Computed values

[rev-vdW-DF2] hexagonal Bi2Ge2Te5 (P-3m1, trigonal): net spin moment = 0.00 μB per atom
[r2SCAN meta-GGA] monoclinic ZnNbN (Cm, monoclinic): net spin moment = 0.00 μB per atom
[r²SCAN+rVV10] trigonal NiMnS2 (P3m1, trigonal): largest atomic magnetic moment = 3.96 Bohr magnetons, saturation magnetisation μ_0M_s = 0.00 T
[r²SCAN+rVV10] orthorhombic Mn(SH)Br (Pmn21, orthorhombic): largest atomic magnetic moment = 4.36 Bohr magnetons, saturation magnetisation μ_0M_s = 0.00 T, energy by which FM order is favored over the best competing order = -74 meV per magnetic atom
[HSE06 hybrid DFT] orpiment (As2S3) (P21/c): theoretical electronic band gap = 2.72 eV [measured: band gap 2.5 eV (monoclinic)]
[PET-MAD, harmonic, on a structure that the potential relaxed and DFT didn't] hexagonal Nb3SbS6 (P63/mcm, hexagonal), element: Sb: lowest Γ-point optical phonon frequency from a machine-learned potential (negative if imaginary) = 51 cm^-1, highest zone-centre mode wavenumber from an ML force field neglecting LO/TO splitting = 378 cm^-1, lowest cell-doubling zone-boundary phonon frequency (MLIP, imaginary modes shown as negative) = 34 cm^-1, imaginary soft-mode frequency from an ML potential (most negative value, 0 if none) = 0 cm^-1, highest phonon wavenumber calculated with a machine-learning force field = 378 cm^-1, mean phonon frequency ⟨ω⟩ (MLIP) = 238 cm^-1
[r2SCAN meta-GGA] tetragonal Co3Si5(210) (I4/m, tetragonal): γ_surf = 1.79 J m-2
[r²SCAN+rVV10] monoclinic TiP3N6 (C2, monoclinic): cell volume per atom = 10.8 Å³/atom
[r²SCAN+rVV10] 2H-niobium(IV) selenide (P63/mmc, hexagonal): heat of formation = -1.01 eV per atom
[r2SCAN meta-GGA] cubic La12Fe6Sb (Im-3, cubic): B_0 = 36 GPa
[diffusion Monte Carlo on cohesion (with LDA's fixed nodes)] monoclinic Y2Zr2O2N2I3F (P21/m, monoclinic): cohesive energy E_coh from diffusion quantum Monte Carlo = 6.03 eV per atom
[r²SCAN+U] trigonal NaGaCr2O4 (P-3m1, trigonal): cell volume per atom = 10.7 Å³/atom
[r2SCAN meta-GGA] tetragonal LaAlSi (I41md, tetragonal): heat of formation = -0.74 eV per atom
[r2SCAN meta-GGA] CaZrAs (I4/mmm): cell volume per atom = 23.2 Å³/atom
[r2SCAN meta-GGA] CaMnFeHfO6 (P21): largest atomic magnetic moment = 3.80 Bohr magnetons, saturation magnetisation μ_0M_s = 0.00 T, energy by which FM order is favored over the best competing order = -115 meV per magnetic atom
[a learned potential, on a structure that the potential relaxed and DFT didn't] cubic MoN (molybdenum mononitride) (Pm-3m, cubic): V_MLIP (MLIP-relaxed geometry, not DFT-relaxed) = 11.32 Å³/atom, E_f (MLIP energy and geometry, not DFT-relaxed) = -0.311 eV per atom, MLIP energy above competing phases (MLIP-relaxed structure, no DFT relaxation) = 136 meV atom⁻¹ [measured: MoN (P63mc): volume 10.01 Å³/atom (diffraction); MoN (phase not stated): formation enthalpy -70 kJ/mol]
[r2SCAN meta-GGA] monoclinic SrRuO3(O2) (C2/m, monoclinic): largest atomic magnetic moment = 1.42 Bohr magnetons, saturation magnetisation μ_0M_s = 0.00 T, energy by which FM order is favored over the best competing order = -166 meV per magnetic atom
[r²SCAN+rVV10] monoclinic LaSc2NbS6 (Cm, monoclinic): net spin moment = 0.00 μB per atom
[r2SCAN meta-GGA] rhombohedral GeSeS2(10-11) (R-3, rhombohedral) (remark: perhaps lowered by a distortion): γ_surf = 0.19 J m-2
[HSE06 hybrid DFT] CuSe (R-3m): theoretical electronic band gap = 0.00 eV
[HSE06 hybrid DFT] triclinic OsTe2Cl12 (P-1, triclinic): theoretical electronic band gap = 1.36 eV
[r2SCAN meta-GGA] triclinic Tl2InTaS5 (P-1, triclinic): net spin moment = 0.00 μB per atom
[r2SCAN meta-GGA] monoclinic Ta3Te5 (P21/m, monoclinic): heat of formation = -0.38 eV per atom
[r2SCAN meta-GGA] monoclinic Hg2ZnO2 (C2, monoclinic): cell volume per atom = 16.7 Å³/atom
[r2SCAN meta-GGA] orthorhombic HfMnAs (Pnma, orthorhombic): shear elastic modulus = 76 GPa, Young's modulus = 191 GPa
[HSE06 hybrid DFT] orthorhombic CdGeN2 (cadmium germanium nitride) (Pna21, orthorhombic): theoretical smallest direct gap = 2.31 eV
[r²SCAN+rVV10] hexagonal CaCrSb (P-62m, hexagonal): heat of formation = -0.66 eV per atom
[DFT (PBEsol)] tetragonal LaTh3Cr8Si8(114) (P4/mmm, tetragonal): γ_surf = 1.87 J m-2
[r²SCAN+U+rVV10] orthorhombic La2Cu3O6 (Cmm2, orthorhombic): theoretical electronic band gap = 0.62 eV
[r2SCAN meta-GGA] monoclinic WGa9 (C2/m, monoclinic): cell volume per atom = 19.7 Å³/atom
[r2SCAN meta-GGA] orthorhombic Mn2Cu (Fmmm, orthorhombic): ρ = 7.16 g/cm3, energy relative to the most stable decomposition products = 105 meV atom⁻¹, cohesive energy per atom = 3.46 eV per atom, DOS(E_F) = 0.48 per eV per atom
[r2SCAN meta-GGA] monoclinic ZrTiVCrGe2(10-1) (P21/m, monoclinic): γ_surf = 2.09 J m-2